Calculated properties

T2-MgAl2C2, under uniaxial strain of -2% in the [11-20] direction
functional: PBEsol
volume: 11.3 Å³ per atom
observed: unstrained MgAl2C2 (P-3m1): volume 11.49 Å³/atom (298 K, diffraction)

potassium dichloroargentate [P4/mmm, No. 123]
functional: PBEsol
shear modulus (Hill average): 11.40 GPa
Young's modulus (Hill average): 30.58 GPa
highest zone-centre vibration of the computed cell: 252.7 cm⁻¹
Poisson's ratio (Hill average): 0.342
longitudinal speed of sound in a polycrystal: 3.584 km/s
transverse speed of sound in a polycrystal: 1.757 km/s